Computed values

Q: What does DFT (PBE) give for Lu₃Mn₂C₆ (space group P6₃/m, no. 176)?
A: The largest local magnetic moment (spin contribution) is 1.620 Bohr magnetons.

Q: What does DFT (PBE) give for ordered InSe₀.₅S₀.₅ (space group Pmn2₁, no. 31) (under 4 GPa pressure) (remark: doubtful: the gap is so narrow that the bands may be inverted)?
A: The reciprocal of the direction-averaged inverse hole effective mass is 0.247 m0.

Task: estimate the PET-OMAD-S (machine-learned potential) result for GaAlP2 (space group R3m) (+1.2% biaxial strain in the (0001) plane).
Answer: atomic volume 20.7 Å³/atom

Task: estimate the DFT (PBEsol) result for Y₃Pd₄ (space group R3̄, no. 148) (uniaxial strain ε = +3% along [0001]).
Answer: atomic volume 20.1 Å³/atom

Q: What does r2SCAN meta-GGA give for In₂CH₂ (space group I4̄m2, no. 119) (remark: without LO-TO splitting)?
A: The highest phonon wavenumber at q = 0 (without LO–TO splitting) is 1330 cm⁻¹.

Q: What does DFT (PBEsol) give for CsCl-type TiCu (P4/mmm before relaxation)?
A: The calculated density is 6.587 g/cm3, the average nearest-neighbor distance is 2.632 Å, the a-axis lattice constant is 3.040 Å and the shortest distance between copper and a neighbouring atom is 2.632 Å.
In experiments on TiCu (amorphous), the density is 6.25 g/cm³.

Task: estimate the DFT (PBE) result for KInBr₂ (space group P3̄m1, no. 164).
Answer: formation energy -1.27 eV/atom

Q: What does PET-OMAD-S (machine-learned potential) give for In₆AlAs₇ (space group I4̄m2, no. 119)?
A: The formation energy is -0.22 eV/atom.

Task: estimate the DFT (PBEsol) result for paraelectric LiNbO₃ ((0001) in-plane biaxial strain of -1.5%).
Answer: a-axis lattice constant 5.106 Å, cell length c 13.80 Å, calculated density 4.729 g/cm3, average nearest-neighbor distance 1.932 Å, shortest Li–neighbor distance in the first coordination shell 1.921 Å and longest Li–neighbour distance in the first coordination sphere 1.921 Å
Experiment gives unstrained LiNbO3 (R-3c) a = 5.138, c = 13.499 Å (diffraction). Experiment gives unstrained LiNbO3 (R3c) a density of 4700 kg/m³ (single crystal, trigonal 3m).

Task: estimate the rev-vdW-DF2 result for InScPCl (space group P4mm, no. 99).
Answer: calculated density 3.549 g/cm3, average nearest-neighbor distance 2.753 Å, a-axis lattice constant 3.603 Å, cell length c 8.152 Å and avg. NN distance at the Cl site (4 neighbors) 2.952 Å

Q: What does DFT (PBEsol) give for defect chalcopyrite ZnGa₂Se₄?
A: The a-axis lattice constant is 5.505 Å, the cell length c is 10.87 Å, the calculated density is 5.252 g/cm3, the average nearest-neighbor distance is 2.427 Å, the shortest Se–neighbor distance in the first coordination shell is 2.422 Å and the longest Se–neighbour distance in the first coordination sphere is 2.453 Å.
In experiments on ZnGa2Se4 (I-4), a = 5.496, c = 10.99 Å (thiogallate) and the density is 5.21 g/cm³ (defect chalcopyrite, structure uncertain).

Q: What does DFT (PBE) give for SiO₂ (space group Pna2₁, no. 33)?
A: The K_0 is 19 GPa.
Experiment gives SiO2 (amorphous, fused silica) a bulk modulus of 37 GPa (approximate value).